Simulation summary

Calculations on HgZnSSe [R3m] (at 2 GPa) with optB88-vdW yield a cell volume per atom of 23.7 Å³ per atom. Calculations on trigonal Al1 B1 Ga1 N3 [P3m1, No. 156] with PET-MAD-S 1.6 (machine-learned potential) yield a cell volume per atom of 9.2 Å³ per atom. Calculations on orthorhombic Hf1 Mo2 Ti1 W2 [Imm2, No. 44] with LDA yield a cell volume per atom of 16.9 Å³ per atom. With GFN1-xTB (tight binding), we obtain for tetragonal C3 Ge2 Pb1 Si4 [I-4m2, No. 119] a cell volume per atom of 16.3 Å³ per atom. With PBE, we obtain for phenacite-type germanium nitride (+1.2% biaxial strain in the (0001) plane) a cell volume per atom of 13.1 Å³ per atom. Calculations on Sn2Ge2SSe7 [Cm] (+2% uniaxial strain along [001]) with PBE+D3(BJ) yield a cell volume per atom of 23.7 Å³ per atom. Calculations on monoclinic Ga1 In2 N4 Sc1 [Pm, No. 6] with r²SCAN yield a cell volume per atom of 14.3 Å³ per atom. Calculations on L10 PtMn (+1% uniaxial strain along [001]) with PBEsol (remark: doubtful: the run may have ended in a false, metastable or unconverged electronic or spin state) yield a cell volume per atom of 13.9 Å³ per atom. Experiment gives unstrained PtMn (P4/mmm) a volume of 13.79 Å³/atom (diffraction). With GFN1-xTB (tight binding), we obtain for bct tin [I4/mmm, No. 139] (+1.2% biaxial strain in the (110) plane) (remark: doubtful: it relaxed to a cell whose proportions differ from the given one's by over 8%) a cell volume per atom of 20.2 Å³ per atom. Measurements on unstrained Sn (I4/mmm) find a volume of 29.51 Å³/atom (diffraction). Calculations on trigonal As3 B2 Ga1 [P3m1, No. 156] with PBEsol yield a cell volume per atom of 16.5 Å³ per atom. Calculations on cubic perovskite lead titanate (started as Pmmm) with r²SCAN yield a cell volume per atom of 12.2 Å³ per atom. In experiments on PbTiO3 (P4mm), the volume is 12.66 Å³/atom (90 K, diffraction). Calculations on hexagonal Br2 Mo1 P2 W1 [P-6m2, No. 187] with PBE+D3(BJ) yield a cell volume per atom of 17.6 Å³ per atom.